DFT results

Compound  Symmetry  Case  Functional  Remark  Result  observed
SSeW  P-6m2, no. 187  -  PBE+D3(BJ)  -  computed electronic band gap 0.3 eV  SSeW (P3m1): optical gap = 1.9 eV (film, 1 layer, 0 K, photoluminescence)
Ba4CaO5  I4/mmm  +1.6% biaxial strain in the (100) plane  PBE  -  conduction-band effective mass 0.53 m_e  -
CN5Nb5Zr  P3m1, no. 156  uniaxial strain ∥ [11-20]: +1%  r2SCAN  -  a-axis lattice constant 3.021 Å; lattice constant c 16.64 Å; calculated density 8.003 g/cc; average nearest-neighbour interatomic distance 2.201 Å; shortest Nb nearest-neighbour distance 2.159 Å; maximum first-shell Nb–neighbour separation r_max 2.290 Å  -
ThCr2Si2-type LaCo2P2  I4/mmm  spins alternating (100) planes  PBEsol  -  calculated density 6.847 g/cc; average nearest-neighbour interatomic distance 2.373 Å  -
ScAgTi2O6  I-42m  -  LDA  -  volume per atom 10 Å³ per atom  -
Rb4S4V  P-43m, no. 215  +1% (110) biaxial strain  PBE  -  volume per atom 34 Å³ per atom  -
AsBrK2Li2  R3m, no. 160  -  PBEsol  -  volume per atom 33 Å³ per atom  -
MgSe2Zn  P3m1, no. 156  -  PBE  -  volume per atom 25 Å³ per atom  -
BiSbSeTe2  Cm, no. 8  -  HSE06  -  computed direct gap Eg,dir 0.226 eV  -
Pb3S7Zr2  I4/mmm, no. 139  -  PBEsol  -  volume per atom 24 Å³ per atom  -
Al4SSeTe2  P3m1, no. 156  -  PBEsol0  -  computed electronic band gap 2.2 eV  -
GeSi9  Cm, no. 8  uniaxial strain ∥ [010]: -1%  PBEsol  -  maximum first-shell Ge–neighbour separation r_max 2.397 Å; mean lateral strain ε_lat 0.213 %  -
Pt2Ge  P63/mmc  on the lattice of Ni2Ge  PBE  -  density of electronic states g(E) within roughly 0.2 eV on either side of the Fermi level 0.432 states/eV per atom  -
Pb2CuO2Br  R-3m  -  PBEsol  -  computed electronic band gap 1.6 eV  -
α-cristobalite O2Si  P41212, no. 92  -  PBEsol  -  a-axis lattice constant 5.025 Å; lattice constant c 7.002 Å; calculated density 2.257 g/cc; average nearest-neighbour interatomic distance 1.620 Å  a = 4.969, c = 6.926 Å (powder, 303 K, diffraction), density = 2.26 g/cm³ (cristobalite, X-ray density, phase in fly ash sintered at 1200 C, X-ray diffraction)
Cu5Sn3  P-6m2, no. 187  -  SevenNet-l3i5 (machine-learned potential)  -  volume per atom 17 Å³ per atom  -
MgSiO3  R3c  -  rigid-ion Morse (force field)  -  volume per atom 9 Å³ per atom  MgSiO3 (Pbca): volume = 10.41 Å³/atom (diffraction)
AsNbPRb2  Immm, no. 71  -  SevenNet-0 (machine-learned potential)  -  B0 36 GPa  -
As4Ga3In2P  R3m, no. 160  at a pressure of 6 GPa  HSE06  -  computed direct gap Eg,dir 1.289 eV  -
cubic CaO3Ti  Pm-3m, no. 221  -  LDA  doubtful  harmonic average of the effective mass of holes over crystal directions 1.366 m_e  -
Cr2PBr2I  Pmm2  spins ferromagnetic  rev-vdW-DF2  -  a-axis lattice constant 3.658 Å; lattice constant b 5.363 Å; lattice constant c 7.466 Å; calculated density 4.780 g/cc; average nearest-neighbour interatomic distance 2.492 Å  -
Ag3CuIn4  Pmm2, no. 25  +0.75% (001) biaxial strain  r2SCAN  -  a-axis lattice constant 3.166 Å; lattice constant b 8.838 Å; lattice constant c 5.831 Å; calculated density 8.616 g/cc; average nearest-neighbour interatomic distance 2.825 Å; shortest In nearest-neighbour distance 2.762 Å  -
GaInSb2  P3m1, no. 156  -  LDA  doubtful  elastic stiffness constant C44 17.60 GPa; Poisson's ratio νH in the Hill approximation 0.324; estimated Vickers hardness (empirical correlation) 2.989 GPa; isotropic aggregate VP 3.630 km s⁻¹; transverse sound velocity vt of the polycrystalline aggregate 1.852 km s⁻¹; Debye temperature from elastic constants 197.1 K  -
BaTiO3  Amm2  +2.4% biaxial strain in the (001) plane  PBEsol  without LO-TO splitting  maximum zone-center phonon frequency (no LO-TO splitting) 508 cm-1  unstrained BaTiO3 (Amm2): highest zone-centre phonon = 532 cm⁻¹ (Raman scattering)
rock-salt AsSn  Fm-3m, no. 225  -  LDA  -  density of electronic states g(E) within roughly 0.2 eV on either side of the Fermi level 0.300 states/eV per atom; mean Fermi speed 15.51 10⁵ m/s; polycrystalline shear modulus in the Voigt-Reuss-Hill approximation 42.36 GPa; Young's modulus (Voigt–Reuss–Hill average) 107.2 GPa; elastic stiffness constant C11 172.4 GPa; elastic stiffness constant C12 27.92 GPa  -
CdI2-type HfSe2  -  -  r2SCAN+D3(BJ)  -  a-axis lattice constant 3.752 Å; lattice constant c 6.209 Å; calculated density 7.383 g/cc; average nearest-neighbour interatomic distance 2.667 Å; shortest Se nearest-neighbour distance 2.667 Å; maximum first-shell Se–neighbour separation r_max 2.667 Å  a = 3.75 Å (hexagonal), density = 7.46 g/cm³
AuPtSn2  P-3m1, no. 164  -  BLYP  -  volume per atom 24 Å³ per atom  -
NiAs-type NiS  -  +2% (0001) biaxial strain  PBE  -  density of electronic states g(E) within roughly 0.2 eV on either side of the Fermi level 0.661 states/eV per atom; mean Fermi speed 3.598 10⁵ m/s  -
MgPbN2  R-3m  -  PBEsol  doubtful: the gap is so narrow that the bands may be inverted  harmonic average of the effective mass of holes over crystal directions 0.633 m_e  -
AsGaIn2P2  Imm2, no. 44  -  PBE  -  conduction-band effective mass 0.05 m_e  -
AgCoZn2  P4/mmm, no. 123  +1% (001) biaxial strain  PBE  -  volume per atom 14 Å³ per atom  -
AlGa2InO6  R3, no. 146  -1% (0001) biaxial strain  PBE0@PBE  -  computed electronic band gap 4.9 eV  -